Computed values

Calculations on Y4In3GaSe2 (Pm) (+1.6% uniaxial strain along [010]) with DFT-r2SCAN (remark: without LO-TO splitting) yield a highest phonon wavenumber at q = 0 (without LO–TO splitting) of 224 cm⁻¹. With DFT-r2SCAN, we obtain for ordered AlP₀.₂Sb₀.₈ (I-4, No. 82) (under biaxial strain of -1.2% in the (001) plane) (remark: without LO-TO splitting) a highest phonon wavenumber at q = 0 (without LO–TO splitting) of 399 cm⁻¹. Calculations on CeSnO₄ (P4/mmm, No. 123) with rVV10+U+SOC (remark: without LO-TO splitting) yield a highest phonon wavenumber at q = 0 (without LO–TO splitting) of 583 cm⁻¹. With rVV10, we obtain for Ag₂Ga₂STe₃ (P3m1, No. 156) (remark: without LO-TO splitting) a highest phonon wavenumber at q = 0 (without LO–TO splitting) of 260 cm⁻¹. Calculations on Ta₄Pd (Fmmm, No. 69) with EAM (force field) (remark: doubtful: it relaxed to a cell whose proportions differ from the given one's by over 8%; without LO-TO splitting) yield a highest phonon wavenumber at q = 0 (without LO–TO splitting) of 166 cm⁻¹. With DFT-PBEsol, we obtain for chalcopyrite CuInS₂ (under biaxial strain of +1% in the (001) plane) (remark: without LO-TO splitting) a highest phonon wavenumber at q = 0 (without LO–TO splitting) of 315 cm⁻¹. In experiments on unstrained CuInS2 (I-42d), the highest zone-centre phonon is 328 cm⁻¹ (infrared spectroscopy). With DFT-r2SCAN, we obtain for CoPdNi2N (P4/mmm) (remark: without LO-TO splitting) a highest phonon wavenumber at q = 0 (without LO–TO splitting) of 627 cm⁻¹. With DFT-r2SCAN, we obtain for CeAg₂Cd (Fm-3m, No. 225) (at the lattice parameters of CeAg₂In) (remark: doubtful; without LO-TO splitting) a highest phonon wavenumber at q = 0 (without LO–TO splitting) of 136 cm⁻¹. Calculations on Ta2Au (P4/nmm) with DFT-r2SCAN (remark: without LO-TO splitting) yield a highest phonon wavenumber at q = 0 (without LO–TO splitting) of 186 cm⁻¹. Calculations on Ga₄PAs₂Sb (I-4, No. 82) ([110] axis strained uniaxially by -3%) with GFN1-xTB (tight binding) (remark: without LO-TO splitting) yield a highest phonon wavenumber at q = 0 (without LO–TO splitting) of 306 cm⁻¹. With DFT-PBEsol, we obtain for InAl₂N₃ (P3m1, No. 156) (remark: without LO-TO splitting) a highest phonon wavenumber at q = 0 (without LO–TO splitting) of 780 cm⁻¹. With DFT-PBEsol, we obtain for LaAg₂Al₂ (I4/mmm, No. 139) (remark: without LO-TO splitting) a highest phonon wavenumber at q = 0 (without LO–TO splitting) of 345 cm⁻¹. With DFT-PBEsol, we obtain for RbNaS (F-43m, No. 216) (remark: without LO-TO splitting) a highest phonon wavenumber at q = 0 (without LO–TO splitting) of 169 cm⁻¹. With HSE06+D3, we obtain for F (R-3m, No. 166) (under an applied pressure of 6 GPa) (remark: without LO-TO splitting) a highest phonon wavenumber at q = 0 (without LO–TO splitting) of 1115 cm⁻¹. Calculations on VPdNi2Ge2 (P4mm) (at 15 GPa) with DFT-PBEsol (remark: without LO-TO splitting) yield a highest phonon wavenumber at q = 0 (without LO–TO splitting) of 341 cm⁻¹. Calculations on BaIn₂Ga₂ (I4/mmm, No. 139) (under an applied pressure of 6 GPa) with DFT-PBEsol (remark: without LO-TO splitting) yield a highest phonon wavenumber at q = 0 (without LO–TO splitting) of 254 cm⁻¹. Calculations on ZrGe (Cmcm, No. 63) (under biaxial strain of -1.5% in the (001) plane) with HSE12 (remark: without LO-TO splitting) yield a highest phonon wavenumber at q = 0 (without LO–TO splitting) of 265 cm⁻¹. Calculations on Lu2InGaN4 (Amm2) with HSE12s+SOC (remark: without LO-TO splitting) yield a highest phonon wavenumber at q = 0 (without LO–TO splitting) of 636 cm⁻¹. With MACE-MPA-0 (machine-learned potential), we obtain for HgZn3S4 (Cm) (at 1 GPa) (remark: without LO-TO splitting) a highest phonon wavenumber at q = 0 (without LO–TO splitting) of 312 cm⁻¹. Calculations on NiAl₄Pb (P4/mmm, No. 123) with DFT-HSE06 (remark: without LO-TO splitting) yield a highest phonon wavenumber at q = 0 (without LO–TO splitting) of 315 cm⁻¹. Calculations on PbGeSi₃ (R3m, No. 160) with PET-MAD-S 1.6 (machine-learned potential) (remark: without LO-TO splitting) yield a highest phonon wavenumber at q = 0 (without LO–TO splitting) of 470 cm⁻¹. Calculations on HfZrTiSe₆ (P312, No. 149) with BEEF-vdW (remark: without LO-TO splitting) yield a highest phonon wavenumber at q = 0 (without LO–TO splitting) of 247 cm⁻¹. With PET-OMat-S (machine-learned potential), we obtain for In₆P₃AsSb₂ (P3m1, No. 156) (remark: without LO-TO splitting) a highest phonon wavenumber at q = 0 (without LO–TO splitting) of 295 cm⁻¹. With PET-OMAD-S (machine-learned potential), we obtain for RhAs₂ (P2₁/c, No. 14) (remark: without LO-TO splitting) a highest phonon wavenumber at q = 0 (without LO–TO splitting) of 290 cm⁻¹. Calculations on Al₂Te₂BrI (Cm, No. 8) with r²SCAN+D3(BJ) (remark: without LO-TO splitting) yield a highest phonon wavenumber at q = 0 (without LO–TO splitting) of 439 cm⁻¹. Calculations on L12 Ni₃Fe ([110] axis strained uniaxially by -2%) with EAM (force field) (remark: without LO-TO splitting) yield a highest phonon wavenumber at q = 0 (without LO–TO splitting) of 322 cm⁻¹. With DFT-PBEsol, we obtain for HgN₂ (C2/m, No. 12) (remark: without LO-TO splitting) a highest phonon wavenumber at q = 0 (without LO–TO splitting) of 2342 cm⁻¹. Calculations on Pb3Sn2S4Se (R3m) (+1.6% biaxial strain in the (0001) plane) with DFT-PBEsol (remark: without LO-TO splitting) yield a highest phonon wavenumber at q = 0 (without LO–TO splitting) of 226 cm⁻¹. With DFT-PBEsol, we obtain for InGa₃PBi₃ (Pmm2, No. 25) (remark: without LO-TO splitting) a highest phonon wavenumber at q = 0 (without LO–TO splitting) of 275 cm⁻¹. Calculations on Nb₄Mn (I4/m, No. 87) with DFT-r2SCAN (remark: without LO-TO splitting) yield a highest phonon wavenumber at q = 0 (without LO–TO splitting) of 254 cm⁻¹. Calculations on InGaBi₂S₂ (Cm, No. 8) (+3.38% [001]/[010] shear strain) with DFT (LDA) (remark: without LO-TO splitting) yield a highest phonon wavenumber at q = 0 (without LO–TO splitting) of 287 cm⁻¹. With DFT-PBEsol, we obtain for ScIr₂Ga (Fm-3m, No. 225) (remark: without LO-TO splitting) a highest phonon wavenumber at q = 0 (without LO–TO splitting) of 289 cm⁻¹.